Simulation summary

[optB88-vdW] orthorhombic ScTaNb2Re2 in Imm2, No. 44, point defect Zr_{Nb}, 25% Zr doping: density of states within about 0.4 eV of the Fermi level = 0.620 states/eV per atom
[DFT-PBEsol] Zr5Al2C3 in R-3m (remark: doubtful: it relaxed to a cell whose proportions differ from the given one's by over 8%): density of states within about 0.4 eV of the Fermi level = 0.359 states/eV per atom
[DFT-PBE] orthorhombic TaW in Cmmm, No. 65, neutral point defect Ta_{W}, simulation box of 32 atoms: density of states within about 0.4 eV of the Fermi level = 0.761 states/eV per atom
[rVV10] Fe7Co in Im-3m: density of states within about 0.4 eV of the Fermi level = 0.843 states/eV per atom, spin polarisation near the Fermi level = 17.89 %, largest spin moment on one atom = 2.397 μB
[DFT (LDA)] ZrTaSnSe2S4, 2D sheet: density of states within about 0.4 eV of the Fermi level = 0.278 states/eV per atom
[r2SCAN+D3(BJ)] TaMoS2Se2 in P-6m2, Fe substituting for Ta, 1 in 4: density of states within about 0.4 eV of the Fermi level = 0.242 states/eV per atom
[AM05] cubic BaHfAl4 in F-43m, No. 216, point defect Ta_{Hf}, site fraction 1/4: density of states within about 0.4 eV of the Fermi level = 0.594 states/eV per atom
[LAK] orthorhombic IrCoPd2As2 in Pmn2_1, No. 31, point defect Ni_{Pd} (13-fold site), 25% Ni doping: density of states within about 0.4 eV of the Fermi level = 0.402 states/eV per atom
[DFT-PBE] Ga3PSb2 in P3m1: density of states within about 0.4 eV of the Fermi level = 0.056 states/eV per atom
[DFT (LDA)] NiAl2 in P-3m1, Cd substituting for Al, 12.5% Cd: density of states within about 0.4 eV of the Fermi level = 0.453 states/eV per atom
[DFT-PBEsol] Cu3Au-type MnNi3, point defect Co_{Mn}, site fraction 1/8 (remark: doubtful: the average over energy may be far from the value at the Fermi level itself, and can even change the other way): density of states within about 0.4 eV of the Fermi level = 1.098 states/eV per atom, spin polarisation near the Fermi level = -14.83 %
[rSCAN] cubic Li15Si4 in I-43d, No. 220, neutral point defect V_{Li} (13-fold site), simulation box of 38 atoms (remark: doubtful): density of states within about 0.4 eV of the Fermi level = 0.284 states/eV per atom
[GFN1-xTB (tight binding)] hexagonal TiMoS4 in P-6m2, No. 187, point defect Se_{S} (next to 3 Ti), site fraction 1/16 (remark: doubtful: it relaxed to a cell whose proportions differ from the given one's by over 8%): density of states within about 0.4 eV of the Fermi level = 0.429 states/eV per atom
[vdW-DF-cx] C15 Laves phase BaPd2 in Fd-3m: density of states within about 0.4 eV of the Fermi level = 0.286 states/eV per atom
[DFT-PBE] monoclinic MnPt2Ni9 in P2/m, No. 10: density of states within about 0.4 eV of the Fermi level = 1.341 states/eV per atom, spin polarisation near the Fermi level = -35.87 %, largest spin moment on one atom = 3.226 μB
[r2SCAN+D3(BJ)] trigonal TaSn2S5Se in P3m1, No. 156: density of states within about 0.4 eV of the Fermi level = 0.215 states/eV per atom
[DFT-PBEsol] MgScAg2 in P4/mmm (remark: doubtful: the average over energy may be far from the value at the Fermi level itself, and can even change the other way): density of states within about 0.4 eV of the Fermi level = 0.758 states/eV per atom
[DFT (LDA)] tetragonal Fe5Co4Ni in P4/mmm, No. 123, point defect Cu_{Fe} (next to 8 Co), 20% Cu doping: density of states within about 0.4 eV of the Fermi level = 1.001 states/eV per atom, spin polarisation near the Fermi level = -44.98 %, net spin moment of the cell = 17.3 μB, largest spin moment on one atom = 2.592 μB
[DFT-PBEsol] trigonal Sn7Si5 in P3m1, No. 156, point defect Al_{Sn} (site 6 of 7), 4.76% Al doping: density of states within about 0.4 eV of the Fermi level = 0.199 states/eV per atom
[DFT-PBE] trigonal TaNbC in P3m1, No. 156, vanadium dopant on a Nb site, 16.7% V doping: density of states within about 0.4 eV of the Fermi level = 0.400 states/eV per atom
[DFT-PBE] trigonal In2NAs in P3m1, No. 156: density of states within about 0.4 eV of the Fermi level = 0.189 states/eV per atom
[DFT (LDA)] B2 iron rhodium in Pm-3m, No. 221: density of states within about 0.4 eV of the Fermi level = 1.288 states/eV per atom, spin polarisation near the Fermi level = -39.94 %, largest spin moment on one atom = 3.010 μB [lab value: ordered moment = 3 μB (CsCl structure, for Fe, neutron scattering)]
[PBE+D3(BJ)] ordered SnSe0.75S0.25Te, 2D sheet: density of states within about 0.4 eV of the Fermi level = 0.298 states/eV per atom, energy of mixing from SnSeTe and SnSTe as such sheets = 1.343 meV/atom
[DFT-r2SCAN] tetragonal NaAlSi in P4/nmm, No. 129, point defect Ga_{Si}, site fraction 1/8: density of states within about 0.4 eV of the Fermi level = 0.153 states/eV per atom